formula & space group & system & theory & remark & highest phonon wavenumber at q = 0 (without LO–TO splitting) [cm^-1] & experimental value \\
\hline
Li2GeSTe2 & P3m1 & - & PBEsol & without LO-TO splitting & 301 & - \\
TiCr3Al2 & P4/mmm & - & PET-OMat-S (machine-learned potential) & without LO-TO splitting & 307 & - \\
Y2Sb & P4/nmm & - & PBEsol & without LO-TO splitting & 184 & - \\
KLuSe2 & P-3m1 & biaxially strained by +1% in the (10-10) plane & r²SCAN & without LO-TO splitting & 183 & - \\
Sn2O3 & R-3 & biaxially strained by +2.4% in the (0001) plane & rVV10 & without LO-TO splitting & 562 & - \\
NaLiIn2Te4 & I-4 & - & PET-OMAD-S+D3(BJ) (machine-learned potential) & without LO-TO splitting & 320 & - \\
Sr4GeTeI2 & P2/m & uniaxial strain ∥ [100]: -3% & PET-OMAD-S (machine-learned potential) & without LO-TO splitting & 163 & - \\
hexagonal WSi2 & P6222 & uniaxial strain ∥ [1-100]: -0.5% & MACE-MPA-0 (machine-learned potential) & without LO-TO splitting & 431 & WSi2 (I4/mmm): highest zone-centre phonon 450 cm⁻¹ (film, Raman scattering) \\
Au2In2Sb & P-3m1 & - & PET-OMAD-S (machine-learned potential) & without LO-TO splitting & 140 & - \\
CaHfGeO5 & C2/c & biaxially strained by +1% in the (001) plane & r²SCAN & without LO-TO splitting & 864 & - \\
ScZr4Ga & Cmmm & - & PBEsol & without LO-TO splitting & 224 & - \\
In8As7Sb & P-4m2 & - & PET-OMat-S+D3(BJ) (machine-learned potential) & without LO-TO splitting & 217 & - \\
ZnAlSbTe & R3m & - & PET-OMat-S (machine-learned potential) & without LO-TO splitting & 306 & - \\
Cu2ZnSiS3Se & Cm & - & r²SCAN & without LO-TO splitting & 489 & - \\
Cd2Sc3InO8 & R-3m & - & PBEsol & without LO-TO splitting & 612 & - \\
BaNi2Cd & R-3m & - & PBEsol & without LO-TO splitting & 231 & - \\
AlGa2NAs2 & Imm2 & uniaxial strain ∥ [100]: +1.5% & r²SCAN & without LO-TO splitting & 465 & - \\
Sc4GeO8 & C2/m & - & MACE-MPA-0 (machine-learned potential) & without LO-TO splitting & 666 & - \\
Cs2Sb2OTe3 & P1 & - & r²SCAN & without LO-TO splitting & 539 & - \\
Hf2PtS5Se & P3m1 & uniaxial [1-100] strain of +2%, laterally clamped & rVV10 & without LO-TO splitting & 313 & - \\
Mg2AgInSe4 & I-42m & biaxially strained by +1.5% in the (100) plane & PBEsol & without LO-TO splitting & 276 & - \\
Ba2MgIn3 & Cm & pressurized to 1 GPa & MACE-MPA-0 (machine-learned potential) & without LO-TO splitting & 205 & - \\
TiGeO4 & Cmmm & uniaxial strain ∥ [001]: +1.5% & PBEsol & without LO-TO splitting & 804 & - \\
Ge3Si2 & R-3m & - & PET-OMAD-S (machine-learned potential) & without LO-TO splitting & 471 & - \\